Calculated properties

Q: What does GGA-PBEsol give for Cu2Ca2AsSb in P-6m2 ((10-10) plane strained biaxially by -2.4%)?
A: The mean atomic volume is 20 Å³/atom.

Q: What does DD-RSH-CAM give for PbCd3Se2Te2 in Amm2?
A: The calculated energy band gap is 1.7 eV.

Task: estimate the LDA result for CaSeS in Cmcm.
Answer: mean atomic volume 23 Å³/atom

Task: estimate the MACE-MPA-0+D3(BJ) (machine-learned potential) result for SiGeO4 in Cm.
Answer: highest phonon frequency at q = 0 for the cell used in the calculation 1042 cm⁻¹

Task: estimate the SevenNet-0 (machine-learned potential) result for Zn5CdS4Te2 in P3m1.
Answer: incompressibility 55 GPa

Task: estimate the SG4 result for the palladium tin telluride PdSnTe2 in R-3m.
Answer: wavenumber of the lowest-lying optical phonon at the Brillouin zone centre (negative if imaginary) 89.91 cm⁻¹

Q: What does AM05 give for YMn2Cu in R3m (on the lattice of YMn2Zn) (remark: doubtful: a missing or small moment may come from starting with too little spin, or none)?
A: The D(E) averaged from about 0.2 eV below to about 0.2 eV above EF is 0.579 states/eV per atom, the average Fermi velocity is 1.751 10⁵ m/s and the maximum local spin moment is 0.000 Bohr magnetons.

Q: What does WC give for ZnSiAs2 in R3m (+2% (11-20) biaxial strain, out-of-plane dimension fixed)?
A: The D(E) averaged from about 0.2 eV below to about 0.2 eV above EF is 0.153 states/eV per atom and the average Fermi velocity is 4.174 10⁵ m/s.

Q: What does r²SCAN+SOC give for ZnLiAu4Cd2Ba2 in C222?
A: The formation energy from the elements is -0.6 eV per atom.

Q: What does CHGNet 0.3.0 (machine-learned potential) give for B20-type MnGe (P = 5 GPa)?
A: The mean atomic volume is 13 Å³/atom.

Task: estimate the r²SCAN result for AgZn2Al intermetallic in Pmmn.
Answer: D(E) averaged from about 0.2 eV below to about 0.2 eV above EF 0.178 states/eV per atom

When MgO2 (Pa-3) is measured, the optical gap is 4.41 eV (nanostructure, UV-Vis absorption).
Task: estimate the r²SCAN+rVV10 result for MgO2 in Pa-3.
Answer: calculated minimum direct band gap 4.688 eV

Task: estimate the WC result for NbLi3Se3Te in R3m.
Answer: electron band mass 1.57 m0

Task: estimate the HSE06+D3(BJ) result for Ga3TeSe2 in Cm (+1% (001) biaxial strain, out-of-plane dimension fixed).
Answer: calculated energy band gap 1.4 eV

Task: estimate the r²SCAN+rVV10 result for the cobalt aluminum silicide Co2AlSi2 in P-3m1 ((0001) plane strained biaxially by +3%).
Answer: D(E) averaged from about 0.2 eV below to about 0.2 eV above EF 0.330 states/eV per atom

Q: What does LDA give for LaMn2Ga2 intermetallic in I4/mmm (remark: not the ground state)?
A: The mean atomic volume is 18 Å³/atom.

Task: estimate the SevenNet-0 (machine-learned potential) result for the scandium hafnium telluride Sc2HfTe4 in Cmmm ((001) plane strained biaxially by +1%).
Answer: elastic strain energy 1.035 meV atom⁻¹ and average in-plane normal stress (+ tensile, − compressive) 0.583 GPa

Q: What does MS-PBEl give for Mo2AlRh intermetallic in Cmmm (remark: doubtful)?
A: The D(E) averaged from about 0.2 eV below to about 0.2 eV above EF is 0.648 states/eV per atom and the average Fermi velocity is 4.683 10⁵ m/s.

Task: estimate the PET-OMAD-S (machine-learned potential) result for ZnBe3SeTe3 in R3m.
Answer: wavenumber of the lowest-lying optical phonon at the Brillouin zone centre (negative if imaginary) 42.39 cm⁻¹

Task: estimate the r²SCAN result for the strontium molybdenum fluoride SrMoF6 in I4/m (-2% strain applied along the [110] axis) (remark: doubtful: the cells may differ in a second way, such as a distortion that only some of them made, so their differences needn't come from the stated change).
Answer: elastic strain energy -17.34 meV atom⁻¹

Task: estimate the r²SCAN result for Mn4Mg4SiGe3 in I4mm.
Answer: calculated density 4.496 g/cc, average nearest-neighbor distance ⟨dNN⟩ 2.591 angstrom, length of lattice vector a 5.662 angstrom, lattice constant c 12.97 angstrom, average nearest-neighbor distance around Si (CN = 4) 2.492 angstrom and average nearest-neighbor distance around Ge (CN = 4) 2.561 angstrom

Task: estimate the GGA-PBEsol result for the tantalum tungsten nitride TaWN2 in Pmc21.
Answer: mean atomic volume 12 Å³/atom

Q: What does HSE06 give for TaPt intermetallic in Cmcm?
A: The formation energy from the elements is -0.7 eV per atom.

Q: What does r²SCAN0 give for LuBa2PO6 in Fm-3m (constrained to the Ba2LuSbO6 lattice)?
A: The calculated minimum direct band gap is 5.617 eV.

Task: estimate the MACE-MPA-0 (machine-learned potential) result for the thallium niobium oxide TlNbO3 in P4mm (remark: doubtful: it relaxed to a cell whose proportions differ from the given one's by over 8%).
Answer: formation energy from the elements -2.2 eV per atom

Task: estimate the GGA-PBEsol result for TaRbOIBr3 in P1 (remark: doubtful: it includes the strain energy of another functional's geometry).
Answer: formation energy from the elements -1.7 eV per atom

Task: estimate the r²SCAN result for ScAu5 intermetallic in F-43m (constrained to the YAu5 lattice).
Answer: D(E) averaged from about 0.2 eV below to about 0.2 eV above EF 0.605 states/eV per atom

Task: estimate the GGA-PBEsol result for Mn8CN in Fm-3m (remark: doubtful).
Answer: elastic stiffness coefficient c44 135.8 GPa, maximum local spin moment 3.118 Bohr magnetons, Poisson's ratio (Voigt–Reuss–Hill average) 0.218, longitudinal acoustic velocity (polycrystalline average) 7.821 km s⁻¹, polycrystalline shear wave velocity 4.697 km s⁻¹ and elastic Debye temperature θD 714.4 K

Experimentally, CuInSe2 (I-42d) has a thermal conductivity of 0.086 W/(cm K) (273 K).
Q: What does GGA-PBEsol give for the copper indium selenide CuInSe2 in P3m1 (remark: doubtful: two programs disagree under PBEsol)?
A: The lattice thermal conductivity parallel to c (300 K) is 3.281 W/m-K.

Task: estimate the LDA result for the zinc silicide Zn2Si in Fm-3m (+2% (001) biaxial strain, out-of-plane dimension fixed).
Answer: wavenumber of the lowest-lying optical phonon at the Brillouin zone centre (negative if imaginary) 124.5 cm⁻¹

Q: What does GGA-PBEsol give for Zn2Be2Te3S in Cm?
A: The longitudinal acoustic velocity (polycrystalline average) is 4.476 km s⁻¹, the polycrystalline shear wave velocity is 2.521 km s⁻¹ and the elastic Debye temperature θD is 295.6 K.

In experiments on unstrained AlMn2B2 (Cmmm), the ordered moment is 0.71 μB (for Mn, at 1.6 K, by neutron diffraction).
Task: estimate the LDA result for AlMn2B2 MAB phase (-1% strain applied along the [100] axis).
Answer: D(E) averaged from about 0.2 eV below to about 0.2 eV above EF 0.646 states/eV per atom, spin polarization P close to the Fermi level 19.89 % and maximum local spin moment 0.339 Bohr magnetons